crystal & space group & system & method & result & experiment \\
\hline
iron(III) hydroxide & R3c & - & r2SCAN+U+rVV10 & volumetric mass density 3.28 g/cm^3; signed distance to the hull of all other phases (positive above) 28 meV per atom & Fe(OH)3 (monoclinic): density 3.12 g/cm³ (298 K) \\
boron trioxide & P2$_1$ & - & r2SCAN+rVV10 & average volume per atom 9 A^3/atom & B2O3 (P3121): volume 9.05 Å³/atom (diffraction) \\
wurtzite InSb & P63mc & - & DFT (r2SCAN) & magnetization M 0.0 μB per atom & - \\
gadolinia & Fddd & - & DFT (PBE) & magnetization M 0.0 μB per atom & - \\
TaLu$_2$NaO$_4$F$_4$ & I-42m & - & DFT (r2SCAN) & volumetric mass density 7.85 g/cm^3; signed distance to the hull of all other phases (positive above) 83 meV per atom; E$_{coh}$ per atom 6.37 eV per atom & - \\
Al$_2$RbF$_7$ & P4/mmm & - & hybrid DFT (HSE06) & calculated direct band gap 8.07 eV & - \\
Fe$_2$Mn$_2$Se$_5$ & I-4 & - & DFT (r2SCAN) & E$_{form}$ -0.6 eV per atom & - \\
nickel(II) sulfate & Cmcm & - & r2SCAN+U & E$_{form}$ -1.5 eV per atom & formation enthalpy -216 kcal/mol (298 K) \\
NaBa4CuO4(CO3)2 & I-42m & - & DFT (r2SCAN) & shear modulus 35 GPa; Young's modulus E 91 GPa & - \\
V$_4$C$_3$H$_2$ & R-3m & - & DFT (r2SCAN) & shear modulus 175 GPa; Young's modulus E 430 GPa & - \\
WCu$_2$Cl$_6$ & P2$_1$/c & - & DFT (r2SCAN) & maximum spin polarization of the current over all directions 0.0 %; maximal altermagnetic spin-splitting energy 0.00 eV; average altermagnetic spin splitting 0.000 eV; energy gain of the most stable altermagnetic configuration over the lowest non-altermagnetic one -12.9 meV per magnetic atom & - \\
PdRbF$_6$ & R-3 & - & DFT (r2SCAN) & magnetization M 0.1 μB per atom & - \\
CoNaS$_2$ & Fd-3m & - & hybrid DFT (HSE06) & calculated direct band gap 2.38 eV & - \\
ScTeI & Pmmn & - & r2SCAN+D4 & magnetization M 0.0 μB per atom & - \\
NbRaF$_6$ & R-3m & - & DFT (r2SCAN) & average volume per atom 16 A^3/atom & - \\
Cu2Be7Te8 & Imm2 & - & DFT (r2SCAN) & volumetric mass density 5.28 g/cm^3; signed distance to the hull of all other phases (positive above) 104 meV per atom; E$_{coh}$ per atom 3.38 eV per atom & - \\
IrLaTe & Pnma & without spin polarization & DFT (r2SCAN) & calculated bandgap energy 0.0 eV & - \\
Mn$_3$Cs$_2$S$_4$ & C222 & - & DFT (r2SCAN) & calculated direct band gap 2.32 eV & - \\
PdSr$_2$O$_3$ & Immm & - & DD-r2SCANH with spin-orbit coupling & excess of the smallest direct bandgap over the fundamental bandgap at the DD-r2SCANH level 0.29 eV & - \\
Pt$_3$KCsSe$_4$ & Fmm2 & temperature: 300 & PET-OMAD, anharmonic (SCPH), on a structure that the potential relaxed and DFT didn't & MLIP-based SCPH lowest static phonon frequency of the superlattice at 300 K 10 cm^-1; static-limit frequency of the lowest-lying mode that doubles the unit cell, from SCPH at 300 K with a machine-learned force field 10 cm^-1; static ω(Γ) of the lowest optical mode, if IR-active, at T = 300 K (SCPH, MLIP) 46 cm^-1; anharmonicity metric σ$_A$ (MLFF-based SCPH, T = 300 K) 0.23; vibrational free energy F$_{vib}$ at T = 300 K (SCPH, ML potential) -54.5 meV per atom; lowest temperature of dynamical stability from SCPH with an MLIP 0.0 K & - \\
CdP4 & P21/c & - & DFT (r2SCAN) & volumetric mass density 3.79 g/cm^3; E$_{coh}$ per atom 3.06 eV per atom & density 3.9 g/cm³ (monoclinic) \\
Al$_2$GaCoO$_6$ & R3 & - & r2SCAN+U & average volume per atom 9 A^3/atom & - \\
lutetium oxychloride & Pmmn & - & DFT (r2SCAN) & calculated bandgap energy 5.7 eV & - \\
Li$_2$TeI$_4$ & Cmcm & - & hybrid DFT (HSE06) & calculated direct band gap 1.70 eV & - \\
MnSc$_3$C$_4$ & Immm & - & DFT (r2SCAN) & magnetization M 0.0 μB per atom & - \\
Nb$_3$U & Fm-3m & - & DFT (r2SCAN) & highest magnetic moment on any atom 1.20 μB; μ$_{0M}$ 0.00 T; absolute spin polarisation at the Fermi level 0.0 %; energy of the lowest non-ferromagnetic order relative to the ferromagnetic state -35 meV per magnetic atom & - \\
KNi2Te2 & I4/mmm & - & DFT (r2SCAN) & volumetric mass density 5.69 g/cm^3; signed distance to the hull of all other phases (positive above) 24 meV per atom; E$_{coh}$ per atom 3.40 eV per atom; total density of states (TDOS) at E$_F$ 0.34 per eV per atom & - \\
Li5In2Al3S10 & C222 & - & r2SCAN+rVV10 & E$_{form}$ -1.3 eV per atom & - \\
OsMnBiO$_6$ & P312 & - & r2SCAN+U & highest magnetic moment on any atom 2.58 μB; μ$_{0M}$ 0.00 T; energy of the lowest non-ferromagnetic order relative to the ferromagnetic state -36 meV per magnetic atom & - \\
IrSCl3 & P21 & - & r2SCAN+rVV10 & magnetization M 0.0 μB per atom & - \\
CdHgSrF$_6$ & Imm2 & - & hybrid DFT (HSE06) & calculated bandgap energy 4.6 eV & - \\
Co$_4$KO$_8$ & I4/m & - & DFT (r2SCAN) & volumetric mass density 5.31 g/cm^3; signed distance to the hull of all other phases (positive above) -46 meV per atom; E$_{coh}$ per atom 4.63 eV per atom; total density of states (TDOS) at E$_F$ 0.17 per eV per atom & - \\